r2SCAN gives In2Ag3 (C2/m, monoclinic) a density of states N(E) averaged over approximately EF ± 0.2 eV of 0.262 states/eV per atom.

MACE-MPA-0+D3(BJ) (machine-learned potential) predicts that Al4Ga3InSe8 (P3m1, trigonal) has a B0 of 34 GPa.

MS-B86bl predicts that Sn3HfO8 (P422, tetragonal) has a mean atomic volume of 11 Å³ per atom.

HSE06 predicts that CdNa4As2 (R-3m, rhombohedral) has an elastic tensor component C13 of 9.22 GPa, an elastic tensor component C33 of 56.57 GPa, an elastic tensor component C44 of 6.34 GPa, a ν (Hill average) of 0.277, a longitudinal acoustic velocity (polycrystalline average) of 3.598 km s⁻¹ and a transverse acoustic velocity vT in polycrystalline form of 1.998 km s⁻¹.

r2SCAN predicts that PtLa4Se3 (Cmmm, orthorhombic) ([010] axis strained uniaxially by -0.5%) has a longest Se–neighbour distance in the first coordination sphere of 3.153 angstrom and a mean lateral strain ε_lat of 0.103 %.

CAM-B3LYP predicts that Zn5CdSSe5 (P3m1, trigonal) has a mean atomic volume of 24 Å³ per atom.

PBEsol gives Mn4YBaP4 (P4/mmm, tetragonal) an E_f of -0.9 eV per atom.

r2SCAN predicts that ordered TiSi0.5Ge1.5 (C2, monoclinic) has an E_f of -0.4 eV per atom.

r²SCAN+D3(BJ) gives Pt2ZrSe3Te3 (P3m1, trigonal) a B0 of 43 GPa.

r2SCAN gives ordered Si0.5Ge0.5 (Pmma, orthorhombic) a B0 of 85 GPa.

rev-vdW-DF2 predicts that CuNCO (Pm, monoclinic) (remark: without LO-TO splitting) has a top zone-centre optical mode of 2113 cm⁻¹.

r2SCAN predicts that Ni3Au2Zn3 (P-4m2) has a density of states N(E) averaged over approximately EF ± 0.2 eV of 0.371 states/eV per atom.

Experiment gives unstrained RuTi (Pm-3m) a volume of 14.47 Å³/atom (diffraction). r2SCAN gives B2 RuTi (Pm-3m, cubic) ([111] axis strained uniaxially by -0.75%) a mean atomic volume of 14 Å³ per atom.

r²SCAN+SOC gives La2Ag2Cu (C2/m) a density of states N(E) averaged over approximately EF ± 0.2 eV of 0.762 states/eV per atom.

r2SCAN gives Cr2MoGe (Ama2, orthorhombic) ((010) biaxial strain, ε = -2%) a mean atomic volume of 13 Å³ per atom.

In experiments on unstrained CdSe (P63mc), the band gap is 1.74 eV (300 K) and the hole mass is 0.6 m_e. HSE06 predicts that hexagonal CdSe (under uniaxial strain of +2.4% in the [1-100] direction, other dimensions fixed) has a calculated minimum vertical band gap of 1.448 eV, an orientationally averaged effective hole mass (harmonic average) of 0.331 m0, a strain energy Es of 3.716 meV/atom and a uniaxial tensile stress (negative in compression) of 1.708 GPa.

rMS-RPBEl predicts that LiSe8 (Cm) (remark: doubtful: it includes the strain energy of another functional's geometry) has an E_f of 0.0 eV per atom.

MACE-MPA-0 (machine-learned potential) predicts that RhTa4Si (I422, tetragonal) has an E_f of -0.4 eV per atom.

HSE06 gives GaIn5As2Sb4 (Pm, monoclinic) ([010] axis strained uniaxially by -0.5%) (remark: doubtful) a density of states N(E) averaged over approximately EF ± 0.4 eV of 0.400 states/eV per atom.

In the lab, unstrained AgGaS2 (I-42d) shows a band gap of 2.7 eV (77 K, photoluminescence excitation). r²SCAN0 gives chalcopyrite AgGaS2 (I-42d) (+1.2% biaxial strain in the (100) plane) a calculated minimum vertical band gap of 3.170 eV and a median ħω of optical transitions of 8.007 eV.

PBEsol gives CaBa2N2 (I4/mmm, tetragonal) (remark: without LO-TO splitting) a top zone-centre optical mode of 405 cm⁻¹.

rVV10 gives C19Cr2Fe3O19Sb2 (P-1, triclinic) (under uniaxial strain of -3% in the [010] direction, other dimensions fixed) (remark: doubtful: the cell isn't fully relaxed) an orientationally averaged effective hole mass (harmonic average) of 3.838 m0, a strain energy Es of 1.196 meV/atom and a uniaxial tensile stress (negative in compression) of -0.838 GPa.

Experimentally, BaTiO3 (P4mm) has a formation enthalpy of -3.4405 eV/atom (298 K). LAK gives BaTiO3 (P3m1) an E_f of -2.9 eV per atom.

vdW-DF-cx gives MgMnF6 (P312) a magnetization M of 0.4 μB/atom.